Task: estimate the r2SCAN result for AlAsSZn (R3m, #160).
Answer: me* 0.20 mₑ

Q: What does r2SCAN give for Br₂Cl₄HfRb₂ (I4/mmm, #139)?
A: The computed electronic band gap is 4.05 eV.

Q: What does N12 give for GeIrRu₃Si₃ (R3, #146)?
A: The mean atomic volume is 13.4 A^3/atom.

Q: What does MACE-MPA-0 (machine-learned potential) give for Ge₂O₃ (P2₁/c, #14)?
A: The B0 is 97 GPa.

Task: estimate the LDA result for ordered Hg₀.₂Cd₀.₈Se (I-4, #82) (remark: doubtful: it includes the strain energy of another functional's geometry).
Answer: ΔHf -0.46 eV per atom

Q: What does LDA give for elpasolite-type AlCs₂F₆Na (+2% biaxial strain in the (001) plane)?
A: The mean atomic volume is 15.1 A^3/atom.
As measured, unstrained AlCs2F6Na (R-3m) has a volume of 16.42 Å³/atom (diffraction).

Q: What does r2SCAN+rVV10 give for PtTe₅ (Cmmm, #65) (at 4.5 GPa)?
A: The mean atomic volume is 27.1 A^3/atom.

Task: estimate the r2SCAN result for CdZrF6 (Fm-3m) (at 16 GPa) (remark: without LO-TO splitting).
Answer: highest-frequency Γ mode without LO–TO splitting 795 cm⁻¹

Task: estimate the HSE06 result for CoIrRuTa (Pmmm, #47).
Answer: computed electronic band gap 0.00 eV

Q: What does PET-OMAD-S (machine-learned potential) give for Cu2InGaS4 (I-4) (-1.5% uniaxial strain along [110])?
A: The minimum optical phonon frequency ω_min at the Γ point (imaginary modes negative) is 67.82 cm⁻¹.

Q: What does PBEsol give for AuSbSr₂ (Fm-3m, #225)?
A: The minimum optical phonon frequency ω_min at the Γ point (imaginary modes negative) is 44.93 cm⁻¹, the isotropic average of the lattice thermal conductivity tensor at 300 K is 0.788 W/mK and the average κL at 300 K (isotopically pure) is 0.789 W/mK.

Task: estimate the MACE-MPA-0 (machine-learned potential) result for NiAs-type IrSn.
Answer: mean atomic volume 20.0 A^3/atom
When IrSn (P63/mmc) is measured, the volume is 19.05 Å³/atom (diffraction).